* tetragonal MgZn5O6 (space group P-4m2), under uniaxial strain of +1.5% in the [100] direction: rigid-ion Morse (force field) energy relative to the unstrained cell 0.760 meV/atom, uniaxial stress, positive in tension 1.348 GPa
* tetragonal WSiO4 (space group I-4m2): DFT (PBE) formation energy -1.93 eV/atom
* orthorhombic GaC2N (space group Pmm2): DFT (PBE) density of states within about 0.2 eV of the Fermi level 0.072 states/eV per atom
* PdTe2 (space group P-3m1): DFT (PBEsol) volume 23.9 Å³/atom; vs observed: volume = 23.90 Å³/atom (113 K, diffraction)
* Sn7GeO8 (space group Cm): rev-vdW-DF2 hole mass (harmonic mean over directions) 1.040 m_e
* orthorhombic CdZnSSe (space group Pmm2), (100) plane strained biaxially by +2.25%: MACE-MPA-0 (machine-learned potential) energy relative to the unstrained cell 7.739 meV/atom, mean in-plane stress, positive in tension 2.188 GPa
* MoS2, atomically thin sheet, keeping the MoSe2 lattice: DFT (PBE) electron affinity 4.93 eV
* bronze-phase TiO2, under uniaxial strain of -1% in the [010] direction: GFN1-xTB (tight binding) energy relative to the unstrained cell 0.584 meV/atom, uniaxial stress, positive in tension -1.795 GPa
* orthorhombic MgHgSeTe (space group Pmm2): DFT (PBE) lowest optical phonon at the zone centre (negative if imaginary) 26.59 cm⁻¹
* InGaS2, atomically thin sheet, keeping the InGaSe2 lattice: HSE06 hybrid DFT (remark: doubtful) ionization energy 6.72 eV
* orthorhombic MgSn2O5 (space group Cmcm), under uniaxial strain of +1% in the [010] direction: DFT (PBEsol) energy relative to the unstrained cell 0.782 meV/atom, uniaxial stress, positive in tension 2.034 GPa
* In2PBr (space group Ima2): DFT (PBEsol) lattice constant a 6.691 Å, lattice constant b 7.837 Å, lattice constant c 8.106 Å, density 5.321 g/cm³, mean distance to the nearest neighbour 2.780 Å
* trigonal InBN2 (space group P3m1): HSE03 theoretical band gap 1.60 eV
* Ga2YBN4 (space group Pm): DFT (PBEsol) mean distance from the Y site to its 4 nearest neighbours 2.172 Å
* β-Sn (space group I41/amd): revPBE+D3(BJ) density of states within about 0.2 eV of the Fermi level 0.465 states/eV per atom, mean Fermi velocity 12.93 10⁵ m/s
* HfSe2 (space group Pa-3): HSE03 theoretical smallest direct gap 0.617 eV; vs observed: HfSe2 (1T, P-3m1): smallest direct gap = 2.02 eV (reflectivity)